Computed values

r²SCAN predicts that V2Ta2SrO11 [Cm, #8] has an ion-clamped dielectric constant (r²SCAN) of 4.17.
rev-vdW-DF2 gives CuAlBr4 (copper(I) tetrabromoaluminate) [P-42c, #112] a volume of 28.4 Å^3/atom. When CuAlBr4 (P-42c) is measured, the volume is 29.04 Å³/atom (293 K, diffraction).
r²SCAN predicts that PbSO3 [P21/m] has a theoretical density of 6.47 g/cm³, an energy relative to competing phases of 100 meV per atom and an E_coh of 4.25 eV/atom. As measured, PbSO3 (P21/m) has a density of 6.4 g/cm³ (scotlandite, monoclinic, calculated from X-ray cell).
HSE06 predicts that KI3Cl2 [P2/c, #13] has a calculated min. direct gap of 1.97 eV.